As measured, CaSnSiO5 (C2/c) has a = 6.668 Å (X-ray diffraction, on the paper's own axes). When CaSnSiO5 (space group C2/c) is calculated with B3LYP, the lattice constant a is 6.793 Å, the lattice constant b is 8.943 Å, the lattice constant c is 7.261 Å and the cell angle β is 113.89 degrees.
We ran PBE+D3 on K$_{2}$EuGeSe$_{5}$ (space group P2$_{1}$/c) and found that its lattice constant a is 11.762 Å, its lattice constant b is 9.858 Å, its lattice constant c is 8.723 Å and its cell angle β is 89.96 degrees.
Measurements on PdTe2 (P-3m1) find a = 4.04 Å (CdI2 type). When 1T-palladium ditelluride is calculated with AM05, the lattice constant a is 4.043 Å and the lattice constant c is 5.064 Å.
When CsBiGeS$_{4}$ (space group P2$_{1}$/c) is calculated with DFT (PBE), the lattice constant a is 6.747 Å, the lattice constant b is 7.038 Å, the lattice constant c is 19.660 Å and the cell angle β is 112.56 degrees.
When KEuGeS$_{4}$ (space group P2$_{1}$) is calculated with rev-vdW-DF2, the lattice constant a is 6.663 Å, the lattice constant b is 6.508 Å, the lattice constant c is 8.640 Å and the cell angle β is 107.89 degrees.
As measured, V2CAs (P63/mmc) has a = 3.11, c = 11.3 Å (MAX phase). When V2CAs (space group P63/mmc) is calculated with RPBE, the lattice constant a is 3.126 Å and the lattice constant c is 11.479 Å.
Experiment gives YNiSi3 (Cmmm) a = 3.93, b = 21.021, c = 3.96 Å (single crystal, single-crystal X-ray diffraction, on the paper's own axes). When YNiSi$_{3}$ (space group Cmmm) is calculated with HSE06+D3, the lattice constant a is 3.854 Å, the lattice constant b is 20.700 Å and the lattice constant c is 3.869 Å.
Measurements on Zr5Pb3 (P63/mcm) find a = 8.529, c = 5.852 Å (diffraction). When Zr5Pb3 (space group P63/mcm) is calculated with DFT (r2SCAN), the lattice constant a is 8.626 Å and the lattice constant c is 5.863 Å.